r²SCAN+rVV10 predicts that MnFe2Cl7 in No. 2 has a splitting of the conduction edge between the spins of 2.25 eV.

r2SCAN gives VCr2C2 in No. 63 a magnetic moment of 0.00 μB per atom.

r²SCAN+U gives NiMnWO6 in No. 102 a magnetic moment of 0.00 μB per atom.

PBE gives CaSc3O5 in No. 12 a density of 3.93 g/cm³, an energy above competing phases of 21 meV/atom, a cohesive energy of 6.58 eV/atom and a states at Fermi level of 0.26 per eV per atom.

r2SCAN predicts that ScZrAl2 in No. 38 (remark: the magnetic order is undecided) has a magnetic moment of 0.00 μB per atom.

r2SCAN gives (AsClF2)(AsCl2F) in No. 1 a magnetic moment of 0.00 μB per atom.

PBE predicts that quaternary Heusler MnCoNiSn in F-43m has a largest atomic moment of 3.44 μB, a magnetisation of 1.09 T, a size of the spin polarisation at Fermi level of 54 % and a lead of parallel spins over the best other order of 52 meV per magnetic atom. In the lab, it shows a saturation moment per atom of 1.2 μB (5 K, magnetisation isotherm to 50 kOe).

r2SCAN predicts that MnFe3Si2 in No. 164 has a density of 7.26 g/cm³, an energy above competing phases of 64 meV/atom, a cohesive energy of 4.65 eV/atom and a states at Fermi level of 0.43 per eV per atom.

r2SCAN gives Sc2Ni3Si5 in Ibam a density of 4.87 g/cm³, an energy above competing phases of -6 meV/atom, a cohesive energy of 5.26 eV/atom and a states at Fermi level of 0.27 per eV per atom.

r2SCAN gives BaPt4Au in No. 65 a volume of 20.0 Å³ per atom.

r2SCAN gives BaSrZr2O6 in No. 121 a magnetic moment of 0.00 μB per atom.

PBE predicts that TiVC2 in No. 141 (compare: mixture) has a volume in PBE of 9.53 Å³ per atom and a formation energy in PBE of -0.633 eV per atom.

PBE predicts that VMn2Rh in No. 225 has a magnetic moment of 1.05 μB per atom.

r²SCAN+rVV10 gives PdRhSe2Br2 in C2/m a calculated excess of a free layer's least direct gap over its band gap of 0.17 eV, a depth of a free layer's highest filled level below the vacuum's of 6.05 eV, a step in the vacuum level across a free layer of 0.00 eV, a calculated excess of a free layer's band gap over the crystal's of 0.21 eV and a net moment of a free layer of 0 μB per nm².

r²SCAN+rVV10 gives Na2MgSnSe4 in No. 31 a volume of 29.6 Å³ per atom.

r2SCAN predicts that YAgSn in No. 186 has a volume of 23.8 Å³ per atom.

r²SCANh gives NaLiO in No. 129 a calculated least direct gap of 5.11 eV, a density of 2.59 g/cm³ and an energy above competing phases of 7 meV/atom.

PBE gives KHfAsTe in R3m a magnetic moment of 0.00 μB per atom.

r2SCAN predicts that gamma-Cu3Sn in Fm-3m has a formation energy of 0.09 eV per atom. Measurements on Cu3Sn (phase not stated) find a formation enthalpy of -8 kcal/mol (298 K).

r2SCAN gives V5P3N in P63/mcm a volume of 11.4 Å³ per atom.

r2SCAN predicts that rubidium hexafluorophosphate in No. 194 has a density of 3.23 g/cm³, an energy above competing phases of 6 meV/atom and a cohesive energy of 4.20 eV/atom.

r2SCAN gives LuV2B6 in P6/mmm a density of 7.23 g/cm³, a cohesive energy of 6.43 eV/atom and a states at Fermi level of 0.26 per eV per atom.

r2SCAN predicts that NaEuPS4 in No. 40 (remark: the magnetic order is undecided) has a largest atomic moment of 6.84 μB, a magnetisation of 0.50 T and a lead of parallel spins over the best other order of 0.0 meV per magnetic atom.

r2SCAN gives TlReF6 in No. 166 (remark: the magnetic order is undecided) a magnetic moment of 0.25 μB per atom.

PBE gives lead difluoride in No. 63 a calculated band gap of 3.80 eV. As measured, PbF2 (phase not stated) has a band gap of 5.8 eV (300 K).

PBE predicts that Ho2Au5 in No. 11 has a density of 15.32 g/cm³, an energy above competing phases of 20 meV/atom and a states at Fermi level of 0.29 per eV per atom.

PBE predicts that manganese bismuthide in No. 194 has a formation energy of 0.23 eV per atom. As measured, it has a formation enthalpy of -19.7 kJ/mol.

r2SCAN predicts that LaTh3 in No. 221 has a volume of 32.7 Å³ per atom.

HSE06 predicts that lithium metaarsenite in No. 29 has a calculated band gap of 5.17 eV.

r²SCAN+rVV10 predicts that Li2Rh3In2 in No. 166 has a calculated band gap of 0.00 eV.

PBE gives CeScPSe in R3m a density of 5.43 g/cm³, an energy above competing phases of 14 meV/atom, a cohesive energy of 5.31 eV/atom and a states at Fermi level of 1.51 per eV per atom.

PBEsol+DMFT at 600 K, paramagnetic predicts that SrLaNi2O4 in No. 139 (double counting: following, kelvin: 600) has a paramagnet's gap by DMFT of 0.0 eV, a mass enhancement by DMFT of 2.5, an electronic heat capacity coefficient γ by DMFT, per formula unit of 21.8 mJ/(mol K²), a paramagnet's largest lasting local moment along one axis by DMFT of 0.5 μB and a largest instantaneous local moment along one axis by DMFT of 1.13 μB.